compound & symmetry & theory & result & measured \\
\hline
InN (indium(III) nitride) & F-43m, No. 216 & PBEsol+D3(BJ) & V/N 15.6 Å³/atom & InN (P63mc): volume = 15.39 Å³/atom (diffraction) \\
VIr4Ni3 & I4/mmm, No. 139 & r²SCAN & N(E) within ~0.2 eV of EF 1.036 states/eV per atom; polycrystalline shear modulus in the Voigt-Reuss-Hill approximation 144.6 GPa; modulus of elasticity (Hill average) 373.6 GPa; C11 470.4 GPa; C12 214.7 GPa; C13 236.5 GPa & - \\
Pd3CuSn2Sb6 & R-3, No. 148 & PBEsol & V/N 22.4 Å³/atom & - \\
BeCaO2 & I-42d, No. 122 & PBEsol & C33 121.6 GPa; C44 81.05 GPa; νH 0.327; polycrystalline longitudinal sound velocity 7.768 km s⁻¹; speed of sound (shear waves, polycrystal) 3.942 km s⁻¹; Debye temperature from elastic constants 609.3 K & - \\